{"formula": "Rb₂Pd₃Te₄", "sg": "No. 70", "xc": "PET-MAD-S 1.6 (machine-learned potential)", "bulk modulus [GPa]": 16}
{"formula": "GaAl4P5", "sg": "Cm", "xc": "PBEsol", "formation energy [eV/atom]": -0.54}
{"formula": "indium suboxide (In₂O)", "sg": "No. 224", "xc": "r²SCAN", "lowest optical phonon at the zone centre (negative if imaginary) [cm⁻¹]": -84.77}
{"formula": "GaAl₂N₃", "sg": "No. 156", "case": "shear strain of +1.5% between the [112̄0] and [11̄00] directions", "xc": "PBEsol+D3", "remark": "doubtful", "electron effective mass [m_e]": 0.37}
{"formula": "PTeAsSe₂", "case": "two-dimensional structure, uniaxial strain of +1.5% in the sheet plane, transverse to the shortest primitive vector", "xc": "HSE06", "remark": "doubtful: the step to a band edge, which was taken from another method's bands, may not hold here", "electron affinity [eV]": 4.57}
{"formula": "t-tellurium", "xc": "PBE+D3(BJ)", "volume [Å³/atom]": 32.1, "experimental value": "volume 33.94 Å³/atom (diffraction)"}
{"formula": "Li₅InP", "sg": "No. 123", "xc": "PET-OMat-S (machine-learned potential)", "shear modulus (Hill average) [GPa]": 14.33, "Young's modulus (Hill average) [GPa]": 36.20, "elastic constant C11 [GPa]": 49.36, "elastic constant C12 [GPa]": 19.32, "elastic constant C13 [GPa]": 19.11, "elastic constant C33 [GPa]": 26.61}
{"formula": "PbZnTe₂", "sg": "No. 140", "xc": "PET-OMAD-S (machine-learned potential)", "remark": "doubtful", "formation energy [eV/atom]": 0.06}
{"formula": "Co2Ni3Si10", "sg": "Immm", "case": "+2% biaxial strain in the (001) plane", "xc": "GFN1-xTB (tight binding)", "volume [Å³/atom]": 14.6}
{"formula": "Ni₃Pd₃Sb₂", "sg": "No. 119", "xc": "MACE-MPA-0 (machine-learned potential)", "shear modulus (Hill average) [GPa]": 43.18, "Young's modulus (Hill average) [GPa]": 117.6, "elastic constant C11 [GPa]": 189.6, "elastic constant C12 [GPa]": 111.8, "elastic constant C13 [GPa]": 122.3, "elastic constant C33 [GPa]": 179.0}
{"formula": "rock-salt magnesium selenide", "xc": "PBEsol", "formation energy [eV/atom]": -1.26, "experimental value": "formation enthalpy -272 kJ/mol (NaCl type (B1), 298 K)"}
{"formula": "CdZnSSe", "sg": "No. 156", "case": "P = 2 GPa", "xc": "PBE", "remark": "without LO-TO splitting", "highest zone-center phonon [cm-1]": 316}